First-principles data

Calculations on Zn3Cd3S2Se4 (space group P3m1) with DFT-PBEsol yield a cell volume per atom of 24.0 Å^3/atom. With OFR2, we obtain for rhodium nickel silicide (RhNiSi4) (space group R-3m) a density of states within about 0.2 eV of the Fermi energy of 0.181 states/eV per atom. With DFT-HSE06, we obtain for Al3GaAs3Sb (space group Cm) (-0.5% equibiaxial strain in (100)) a theoretical VBM–CBM gap of 1.49 eV. With DFT-r2SCAN, we obtain for CsPSSe2 (space group Immm) an orientationally averaged effective hole mass (harmonic average) of 1.004 mₑ. Calculations on SnHgCuNaSe4 (space group I-4) (+2.4% biaxial strain in (110), no Poisson relaxation) with vdW-DF-C09 yield a strain-induced change in total energy of 10.08 meV per atom and a direction-averaged in-plane stress σip (positive for tension) of 2.207 GPa. With SG4, we obtain for AuCd-type PtNb ([010]–[001] shear strain: +3.6%) a lowest zone-center optical phonon frequency (negative if imaginary) of 91.57 cm^-1. With r2SCAN0, we obtain for indium aluminum antimonide (InAlSb2) (space group P3m1) (-2.25% equibiaxial strain in (0001)) a theoretical VBM–CBM gap of 1.91 eV. Calculations on D022 Ni3Mo with EAM (force field) yield an elastic stiffness constant C11 of 136.1 GPa, an elastic stiffness constant C12 of 198.0 GPa, an elastic stiffness constant C13 of 127.3 GPa, an elastic stiffness constant C33 of 159.5 GPa and an elastic stiffness constant C44 of 90.42 GPa. Calculations on cadmium mercury selenide (CdHg3Se4) (space group I-42m) with DFT-PBEsol yield a cell volume per atom of 28.7 Å^3/atom. Calculations on AlIn4AsN2Sb2 (space group Cm) with DFT-r2SCAN yield a D_calc of 5.950 g/cm³, a nearest-neighbor distance averaged over all atoms of 2.272 Å, an a-axis length of 13.71 Å, a unit-cell edge length b of 3.991 Å, a lattice parameter c of 9.770 Å and an interaxial angle β in the conventional cell of 119.6 °. Calculations on NaIBr2 (space group P6_3/mmc) with MACE-MPA-0 (machine-learned potential) (remark: without LO-TO splitting) yield a maximum zone-center phonon frequency (no LO-TO splitting) of 215 cm^-1. Calculations on molybdenum tungsten nitride (MoWN2) (space group P-6m2) (at the lattice parameters of ZrWN2) with DFT-HSE06 yield a theoretical VBM–CBM gap of 0.00 eV. Calculations on Cs2YbCl4 (space group I4/mmm) (at 1.5 GPa) with DFT-HSE06 yield an a-axis length of 5.340 Å, a lattice parameter c of 16.99 Å, a D_calc of 3.981 g/cm³, a nearest-neighbor distance averaged over all atoms of 2.874 Å, a shortest Cl–X distance (X in the first shell) of 2.670 Å and a distance from chlorine to the furthest atom in its first coordination sphere of 2.733 Å. Calculations on SrNiAuGa (space group R3m) with MACE-MPA-0 (machine-learned potential) yield an enthalpy of formation of -0.45 eV atom⁻¹. Calculations on copper zinc iodide (Cu2ZnI4) (space group P-42m) with PET-OMat-S+D3(BJ) (machine-learned potential) yield a Hill-averaged shear modulus GH of 13.13 GPa, an aggregate Young's modulus Y (VRH) of 34.39 GPa, an elastic stiffness constant C11 of 40.33 GPa, an elastic stiffness constant C12 of 24.21 GPa, an elastic stiffness constant C13 of 25.88 GPa and an elastic stiffness constant C33 of 38.97 GPa. Calculations on cesium copper selenide (CsCuSe) (space group Cmcm) (uniaxial strain ∥ [100]: -2.4%) with DFT (LDA) yield a cell volume per atom of 33.2 Å^3/atom. Calculations on Ge3Pb3C2 (space group Pmm2) with HISS yield a theoretical VBM–CBM gap of 0.00 eV. Calculations on LaLiSTe (space group R-3m) (-0.75% biaxial strain in the (10-10) plane) with HSE12s yield a theoretical VBM–CBM gap of 2.80 eV. With DFT-r2SCAN, we obtain for OsBi2 (space group Pnnm) (remark: doubtful: the gap is so narrow that the bands may be crossed or inverted) a theoretical minimum direct energy gap of 0.578 eV. With DFT-PBEsol, we obtain for rubidium zinc phosphide (RbZnP) (space group P4/nmm) an enthalpy of formation of -0.38 eV atom⁻¹. With DFT-PBEsol, we obtain for Ag2K2SeTe (space group P-6m2) an elastic stiffness constant C44 of 12.27 GPa, a polycrystalline Poisson's ratio ν (Hill average) of 0.268, a speed of sound (longitudinal, polycrystalline) of 3.241 km s⁻¹, an aggregate shear-wave velocity VS of 1.824 km s⁻¹ and a Debye temperature derived from elastic moduli of 197.1 K. With DFT-PBEsol, we obtain for Zr2MoAu (space group P4/mmm) (+2.25% shear strain between [100] and [001]) a density of states within about 0.2 eV of the Fermi energy of 0.776 states/eV per atom, a ⟨vF⟩ of 3.927 10⁵ m/s, a strain-induced change in total energy of 1.033 meV per atom and a shearing stress of 0.860 GPa. With DFT-HSE06, we obtain for intermetallic Sc4InAl (space group P-6m2) a cell volume per atom of 22.3 Å^3/atom. Calculations on hexagonal TaSi2 with optB88-vdW yield a cell volume per atom of 14.8 Å^3/atom. In the lab, it shows a volume of 14.47 Å³/atom (diffraction).